Simulation summary

With G₀W₀@PBE, we obtain for ZnIn2Te4 (I-4) (on the r2SCAN+rVV10 structure) a calculated energy gap of 1.72 eV. In the lab, it shows a band gap of 1.4 eV (roughly, a direct gap, at an unstated temperature, by optical absorption).

With BEEF-vdW, we obtain for delafossite CuGaO2 (R-3m) a V/N of 11.6 Å³ per atom. Experiment gives it a volume of 11.32 Å³/atom (diffraction).

Calculations on dwornikite (NiSO4·H2O) with HSEsol yield a calculated energy gap of 5.58 eV.

Calculations on orthorhombic La4Ni3O10 (Cmce) with PBE+U yield a unit-cell edge length a of 5.481 Å, a b of 28.183 Å and a lattice parameter c of 5.632 Å. Experimentally, it has a = 5.413, b = 27.96, c = 5.462 Å (diffraction, on the paper's own axes).

Calculations on perovskite NaOsO3 with optB88-vdW yield a spin contribution to the Os magnetic moment of 0.74 Bohr magnetons. When it is measured, the ordered moment is 1 μB (for Os, by neutrons and x-rays).

Calculations on Ni3Sn4 (C2/m) with AM05 yield a compression modulus of 115 GPa.

With PBE+U, we obtain for heazlewoodite (Ni3S2) a spin contribution to the Ni magnetic moment of 1.03 Bohr magnetons.

Calculations on AlB2-type VB2 (P6/mmm) with r²SCAN0 yield a c33 of 612 GPa, a c44 of 260 GPa and a c66 of 324 GPa.

Calculations on Ba2GaSe4 (P21/c) (on the r2SCAN+rVV10 structure) with HSE06 yield a calculated minimum direct band gap of 1.91 eV. Experiment gives Ba2GaSe4 (P21/c) a band gap of 1.63 eV (UV/vis/NIR diffuse reflectance).

Calculations on B2 GdRh with HSEsol yield an E_f of -0.88 eV atom⁻¹. Experimentally, it has a formation enthalpy of -140 kJ/mol (298 K, high temperature calorimetry).

Calculations on TiAu2 (I4/mmm) with OFR2 yield a unit-cell edge length a of 3.419 Å and a lattice parameter c of 8.502 Å. Measurements on it find a = 3.419 Å.

Calculations on beta-pyrochlore CsOs2O6 with revPBE yield a net magnetization of 0.00 Bohr magnetons per atom.

With LAK, we obtain for rutile SnO2 (P42/mnm) a V/N of 12.4 Å³ per atom. Experimentally, SnO2 (P42/mnm) has a volume of 11.92 Å³/atom (diffraction).

With r²SCAN+U, we obtain for Co3O4 (Fd-3m) (remark: without LO-TO splitting) a highest phonon wavenumber at q = 0 (without LO–TO splitting) of 710 1/cm. When it is measured, the highest zone-centre phonon is 697 cm⁻¹ (spinel, powder, Raman).

Calculations on zinc-blende InP (F-43m) with revPBE+D3 yield an ε_s of 13.4. In experiments on InP (F-43m), the static permittivity is 12.1 (298 K, at 1 MHz).

Calculations on orthorhombic CaCl2 (Pnnm) with LAK yield an E_f of -2.83 eV atom⁻¹. Experiment gives it a formation enthalpy of -795.1 kJ/mol, or -2.747 eV/atom (298 K, Kubaschewski thermochemical tables).

Calculations on tongbaite (Cr3C2) with PBE+D3 yield an E_f of -0.16 eV atom⁻¹. In experiments on Cr3C2 (Pnma), the formation enthalpy is -87.8 kJ/mol (orthorhombic, 298 K).

With PET-OMATPES (a learned potential that was trained on r²SCAN), at its own relaxed structure and not DFT's, we obtain for L10 FePt (P4/mmm) a V/N of 13.9 Å³ per atom. Experimentally, it has a volume of 13.70 Å³/atom (diffraction).

Calculations on NaI (Fm-3m) with optB88-vdW yield a compression modulus of 18 GPa. In experiments on it, the bulk modulus is 15.1 GPa (rocksalt, 293 K).

With vdW-DF2, we obtain for Mn2ZnAs2 (P-3m1) (remark: it relaxed far from the starting structure) a V/N of 27.7 Å³ per atom. Measurements on it find a volume of 19.13 Å³/atom (diffraction).

With r²SCAN, we obtain for ferroelectric LiNbO3 (R3c) an ε_s of 33.6. In the lab, it shows a static permittivity of 28 (single crystal, along polar axis).

Calculations on RbH2PO4 (I-42d) with revTPSS yield a unit-cell edge length a of 7.685 Å and a lattice parameter c of 7.324 Å. In experiments on it, a = 7.606, c = 7.301 Å (KDP type, 298 K).

Calculations on DyAs (Fm-3m) with r²SCAN+D3 yield a unit-cell edge length a of 5.770 Å. In experiments on it, a = 5.78 Å (NaCl type).

Calculations on LuNi2B2C (I4/mmm) with r²SCAN+D3 yield a net magnetization of 0.00 Bohr magnetons per atom.

Calculations on Ba3Ta2Se9 (P2_1/c) with r²SCANh yield a calculated minimum direct band gap of 2.07 eV. In experiments on Ba3Ta2Se9 (P21/c), the band gap is 1.6 eV (monoclinic Ba3TM2Se9 type, powder, 298 K, UV-vis diffuse reflectance).

Calculations on B2 NiAl (Pm-3m) with rev-vdW-DF2 yield an isotropic modulus of rigidity of 73.7 GPa, a polycrystalline Young's modulus E of 192 GPa, an aggregate Poisson's ratio of 0.306, a c11 of 214 GPa, a c12 of 141 GPa and a c13 of 141 GPa. Experimentally, it has a shear modulus of 71.5 GPa (B2, 298 K), a Young's modulus of 206 GPa (B2), a Poisson's ratio of 0.31 (single crystal, aggregate average of measured single-crystal constants), a C11 of 211.5 GPa (single crystal) and a C12 of 143 GPa (B2, single crystal, 298 K).

Calculations on tetragonal TlS (I4/mcm) with revTPSS yield a V/N of 25.9 Å³ per atom. Experimentally, TlS (I4/mcm) has a volume of 25.76 Å³/atom (diffraction).

Calculations on YVO4 (I41/amd) with PBEsol yield an E_f of -3.10 eV atom⁻¹.

Calculations on spinel ZnMn2O4 with PBE0 yield a spin contribution to the Mn magnetic moment of 3.30 Bohr magnetons.

With rVV10, we obtain for BiMnO3 (C2/c) a unit-cell edge length a of 9.663 Å, a b of 5.590 Å, a lattice parameter c of 9.797 Å and an angle between the a and c axes of 108.78 °. Measurements on it find a = 9.541, b = 5.613, c = 9.863 Å (polycrystal, 300 K, neutron powder diffraction, on the paper's own axes).

With optB86b-vdW, we obtain for hauerite (MnS2) an isotropic modulus of rigidity of 106 GPa, a polycrystalline Young's modulus E of 256 GPa, an aggregate Poisson's ratio of 0.211, a c11 of 360 GPa, a c12 of 41.5 GPa and a c13 of 41.5 GPa.

Calculations on 2H-WSe2 (P6_3/mmc) with PBE (remark: the highest polar mode's) yield a TO phonon wavenumber at the Brillouin zone centre of 298 1/cm.